mBJ gives alpha-Li<sub>2</sub>O (+2% biaxial strain in the (001) plane) a hole mass (harmonic mean over directions) of 1.742 m_e. LDA gives K<sub>2</sub>PdBr<sub>4</sub> [#123] (remark: doubtful) a hole mass (harmonic mean over directions) of 2.571 m_e. LDA gives B<sub>2</sub>PSb [#115] (at 6 GPa) a hole mass (harmonic mean over directions) of 0.244 m_e. PBEsol gives hexagonal ZnS a hole mass (harmonic mean over directions) of 0.426 m_e. Measurements on it find a hole mass of 1.4 m_e (along c, top). WC predicts that K<sub>2</sub>CdCl<sub>4</sub> [#139] (remark: doubtful) has a hole mass (harmonic mean over directions) of 0.741 m_e. GFN1-xTB (tight binding) gives anatase TiO<sub>2</sub> [#141] (at 5 GPa) (remark: doubtful) a hole mass (harmonic mean over directions) of 2.646 m_e. Experiment gives TiO2 (anatase, I41/amd) at ambient pressure a hole mass of 0.8 m_e (298 K). PBEsol+D3 predicts that Cd<sub>2</sub>PbS<sub>3</sub> [#119] (remark: doubtful) has a hole mass (harmonic mean over directions) of 0.476 m_e. revPBE+D3(BJ) gives 3C-SiC [F-43m] a hole mass (harmonic mean over directions) of 0.502 m_e. Measurements on SiC (F-43m) find a hole mass of 0.45 m_e (3C). PBEsol predicts that ScGaAlN<sub>3</sub> [#107] (+4.5% shear strain between [110] and [001]) has a hole mass (harmonic mean over directions) of 0.331 m_e, an energy relative to the unstrained cell of 12.05 meV/atom and a shear stress of 8.782 GPa. PW91 gives InP (at 1.5 GPa) a hole mass (harmonic mean over directions) of 0.132 m_e. In the lab, InP (F-43m) at ambient pressure shows a hole mass of 0.64 m_e. SCAN gives RbN<sub>3</sub> [#123] a hole mass (harmonic mean over directions) of 2.132 m_e. PBEsol predicts that ZnSiN<sub>2</sub> [#160] has a hole mass (harmonic mean over directions) of 0.581 m_e, a shear modulus (Hill average) of 92.95 GPa, a Young's modulus (Hill average) of 239.2 GPa, an elastic constant C11 of 337.0 GPa and an elastic constant C12 of 123.5 GPa. WC+SOC gives ceria (CeO<sub>2</sub>) [#225] (+2.25% biaxial strain in the (001) plane) a hole mass (harmonic mean over directions) of 1.533 m_e. RPBE gives GaAlN<sub>2</sub> [#156] (-1.2% biaxial strain in the (0001) plane) a hole mass (harmonic mean over directions) of 0.582 m_e, an energy relative to the unstrained cell of 4.483 meV/atom and a mean in-plane stress, positive in tension of -5.199 GPa. PBEsol gives rock salt CaSe [#225] (+2.25% uniaxial strain along [001], other dimensions held) a hole mass (harmonic mean over directions) of 0.382 m_e, an energy relative to the unstrained cell of 4.178 meV/atom and a uniaxial stress, positive in tension of 2.315 GPa. LDA gives B2NP [P3m1] (+1.5% biaxial strain in the (0001) plane) a hole mass (harmonic mean over directions) of 0.339 m_e. r2SCAN gives CuAu-ordered GaAlAs<sub>2</sub> (-0.8% uniaxial strain along [001]) a hole mass (harmonic mean over directions) of 0.199 m_e, an energy relative to the unstrained cell of 0.380 meV/atom and a uniaxial stress, positive in tension of -0.643 GPa. RPBE predicts that hafnon (HfSiO<sub>4</sub>) has a hole mass (harmonic mean over directions) of 2.286 m_e. PBEsol gives Na5LiS3 [Imm2] (remark: doubtful) a hole mass (harmonic mean over directions) of 0.929 m_e. PBEsol gives antifluorite Li<sub>2</sub>Te [#225] a hole mass (harmonic mean over directions) of 0.449 m_e. mBJ predicts that ZrO2 [P42/nmc] (+2% uniaxial strain along [110]) (remark: doubtful) has a hole mass (harmonic mean over directions) of 1.583 m_e. PBEsol predicts that Tl2CdCl4 [I4/mmm] has a hole mass (harmonic mean over directions) of 0.685 m_e. vdW-DF-C09 predicts that KLiTe [#129] (at 1 GPa) (remark: doubtful) has a hole mass (harmonic mean over directions) of 0.613 m_e. LDA predicts that KYS<sub>2</sub> [#166] has a hole mass (harmonic mean over directions) of 0.510 m_e. PBE+D3 gives CsK3Br4 [Pm-3m] (remark: doubtful) a hole mass (harmonic mean over directions) of 1.134 m_e. LDA gives BaTe<sub>3</sub> [#113] (remark: doubtful: the cells may differ in a second way, such as a distortion that only some of them made, so their differences needn't come from the stated change) a hole mass (harmonic mean over directions) of 0.425 m_e. LDA (VWN) predicts that rutile SnO2 [P42/mnm] (+0.75% biaxial strain in the (001) plane) has a hole mass (harmonic mean over directions) of 1.398 m_e. PBEsol predicts that SrMoS<sub>4</sub> [#88] has a hole mass (harmonic mean over directions) of 1.135 m_e, a shear modulus (Hill average) of 10.38 GPa, a Young's modulus (Hill average) of 28.54 GPa, an elastic constant C11 of 57.23 GPa and an elastic constant C12 of 30.93 GPa. PBE gives alpha-Ga<sub>2</sub>O<sub>3</sub> [#167] a hole mass (harmonic mean over directions) of 1.416 m_e. MS2 gives AlAs (+1% biaxial strain in the (111) plane) a hole mass (harmonic mean over directions) of 0.283 m_e, an energy relative to the unstrained cell of 2.453 meV/atom and a mean in-plane stress, positive in tension of 1.683 GPa. r2SCAN gives K2Te [Fm-3m] (-1% biaxial strain in the (001) plane) (remark: doubtful) a hole mass (harmonic mean over directions) of 2.587 m_e. PBE gives rock-salt SrTe [Fm-3m] (+2.4% biaxial strain in the (110) plane, other dimensions held) a hole mass (harmonic mean over directions) of 0.364 m_e, an energy relative to the unstrained cell of 9.742 meV/atom and a mean in-plane stress, positive in tension of 1.665 GPa.